DFT results

Calculations on tetragonal barium cuprate (P4₂/mmc) (ion: O, by: vacancy, directions: 3) with a search for hops corrected in HSE06 (with a learned potential, which alone relaxed some or all structures) yield a HSE06 hybrid-functional 3D percolation barrier for oxygen vacancy hopping of 0.66 eV. With the study of a defect (r²SCAN, against HSE06's band edges), we obtain for interstitial H in AgCuBeSiTe4 (P2) a defect formation energy (DFE) with EF at the center of the band gap, under defect-favoring growth conditions of 1.60 eV. With r2SCAN meta-GGA, we obtain for trigonal ThOs₂P₂ (P3₂21) a bulk modulus K of 201 GPa. Calculations on RbNaBa5Sc4Sn4 (I4mm) with r²SCAN+rVV10 (remark: the magnetic order is undecided) yield a magnetic moment per atom of 0.00 μ_B/atom. With r²SCAN+rVV10, we obtain for triclinic Cs₂PtTe₂S (P1) a shear modulus of elasticity of 9 GPa and an elastic modulus of 24 GPa. Calculations on LiMgPt2 (Fm-3m) with r2SCAN meta-GGA yield a formation enthalpy of -0.73 eV atom⁻¹. Calculations on rhombohedral BeSiP₂ (R32) with HSE06 hybrid DFT yield a formation enthalpy of -0.21 eV atom⁻¹. Calculations on Cd2SiO4 (Fddd) with an optimally tuned hybrid (PBE-based, with a spin-orbit correction) yield a calculated Eg,dir − Eg,fund (OT hybrid functional) of 0.11 eV. Calculations on orthorhombic Ta₂Pd₃Te₅ (Pnma) with rev-vdW-DF2 yield a calculated Eg of 0.00 eV. Experimentally, Ta2Pd3Te5 (Pnma) has a band gap of 0.05 eV (orthorhombic Pnma layered van der Waals, single crystal, ARPES). Calculations on Na3PoF (Pm-3m) with r²SCAN+rVV10 yield a shear modulus of elasticity of 23 GPa and an elastic modulus of 55 GPa. With r2SCAN meta-GGA, we obtain for tetragonal Be₁₃C₅N₂ (I-4m2) a density ρ of 2.51 g/cm³, a signed distance to the hull of all other phases (positive above) of 52 meV/atom and a cohesive energy per atom of 5.31 eV atom⁻¹. Calculations on NiAs-type BaO (P63/mmc) with HSE06 hybrid DFT yield a calculated direct band gap of 3.84 eV, a density ρ of 6.23 g/cm³ and a signed distance to the hull of all other phases (positive above) of 23 meV/atom. Measurements on BaO (NaCl type, Fm-3m) find a smallest direct gap of 3.98 eV (single crystal, 2 K, direct gap at X point). Measurements on BaO (cubic, Fm-3m) find a density of 5.992 g/cm³ (single crystal, 298 K).